Calculated properties

crystal	symmetry	experiment	functional	remark	formation enthalpy [eV atom⁻¹]
C3TiZr2	P-3m1	-	PBEsol+SOC	doubtful: it includes the strain energy of another functional's geometry	-0.88
CaF6Si	Fm-3m	CaF6Si (tetragonal): formation enthalpy -2824 kJ/mol, or -3.659 eV/atom (298.15 K)	vdW-DF-C09	-	-3.69
Co6MoNb	P-6m2	-	r2SCAN	-	0.06
C2VZr	R-3m	-	PET-OMAD-S (machine-learned potential)	-	-0.67
Mo2NbTa	Fm-3m	-	MACE-MPA-0 (machine-learned potential)	-	-0.15
CNNbTi	Pmm2	-	r2SCAN	-	-0.82
Be5Co	F-43m	-	PBEsol	-	-0.18
TaNbN2	P4/mmm	-	PBEsol	-	-1.11
δ-Pd2Al3	P-3m1	-	PBEsol	-	-0.79
C3HfTaW	I4mm	-	MS2	doubtful: it includes the strain energy of another functional's geometry	-0.42
Ga3Ni2	P-3m1	-	PBEsol	-	-0.46
CuNb2Ru	P4/mmm	-	PET-OMAD-S (machine-learned potential)	-	0.00
AlBTi3	Pm-3m	-	PET-OMAD-S (machine-learned potential)	-	-0.40
CuRh3	Pm-3m	-	PBE	-	0.10
MgS3Zn2	I-4m2	-	PET-OMat-S (machine-learned potential)	-	-1.01
ZrTa2C3	P-3m1	-	PBEsol	-	-0.80
CTiW	P3m1	-	revPBE	-	-0.49
B3N2P	Imm2	-	r2SCAN	-	-0.60
Ba2InVO6	Fm-3m	-	r2SCAN	-	-2.74
In3Pd2	P-3m1	formation enthalpy -276.1 kJ/mol (powder, 320 K, tin solution calorimetry)	r2SCAN	-	-0.56
AlCNb2 MAX phase	P63/mmc	-	PET-OMAD-S (machine-learned potential)	-	-0.58
CaGeHY	P-6m2	-	LDA	-	-0.57
A15 Ti3Hg	Pm-3n	-	RPBE	-	-0.21
Heusler GaRu2Ta	Fm-3m	-	PBEsol	-	-0.56
N2SiZn	R-3m	-	PBEsol	-	-0.52
BiNaTe2	R-3m	-	LAK	doubtful: it includes the strain energy of another functional's geometry	-0.51
MoN2Ti	R3m	-	PBEsol	-	-0.89
Co6MoTi	P-6m2	-	PBEsol	-	-0.21
Ag3Rh	Pm-3m	-	LDA	-	0.23
C2TaVW	R3m	-	PBEsol	-	-0.42
VFeP	F-43m	-	PET-OMat-S (machine-learned potential)	-	-0.70
Ba2CaN2	I4/mmm	-	PBE+SOC	doubtful: it includes the strain energy of another functional's geometry	-0.53